DFT results

According to DFT (LDA), cubic Ag<sub>3</sub>Ga (space group No. 221) (-0.8% (111) biaxial strain) has a volume per atom of 15.7 Å3/atom.
At the DFT-r2SCAN level, monoclinic BeSSe<sub>5</sub>Zn<sub>5</sub> (space group No. 6) shows a volume per atom of 21.2 Å3/atom.
At the WC level, monoclinic Al<sub>2</sub>As<sub>2</sub>In<sub>2</sub>PSb (space group No. 6) shows a volume per atom of 26.6 Å3/atom.
At the DFT (LDA) level, monoclinic Bi<sub>2</sub>OSe<sub>2</sub> (space group No. 12) shows a volume per atom of 24.3 Å3/atom.
At the DFT-HSE06 level, orthorhombic Ni<sub>2</sub>PdTi<sub>6</sub>W<sub>3</sub> (space group No. 71) shows a volume per atom of 14.8 Å3/atom.
According to PET-OMAD-S (machine-learned potential), hexagonal close-packed lead (hexagonal close-packed starting structure) has a volume per atom of 30.0 Å3/atom. In the lab, it shows a volume of 29.31 Å³/atom (diffraction).
At the DFT-PBEsol level, cubic spinel zinc germanate shows a volume per atom of 10.4 Å3/atom. Experiment gives Zn2GeO4 (R-3) a volume of 13.41 Å³/atom (diffraction).
At the DFT-HSE06 level, tetragonal AgAsSc<sub>2</sub>Se<sub>2</sub> (space group No. 119) shows a volume per atom of 28.0 Å3/atom.
At the DFT-HSE06 level, monoclinic Cd<sub>4</sub>MgO<sub>6</sub>Zn (space group No. 6) shows a volume per atom of 18.0 Å3/atom.
At the MS2 level, hexagonal AlRbSi (space group No. 187) shows a volume per atom of 30.1 Å3/atom.
At the DFT-HSE06 level, beta-cobalt aluminide shows a volume per atom of 11.1 Å3/atom.
According to SevenNet-0+D3(BJ) (machine-learned potential), orthorhombic antimony selenide (space group No. 62) (-2% (010) biaxial strain) has a volume per atom of 25.5 Å3/atom. In experiments on unstrained Sb2Se3 (Pnma), the volume is 26.92 Å³/atom (diffraction).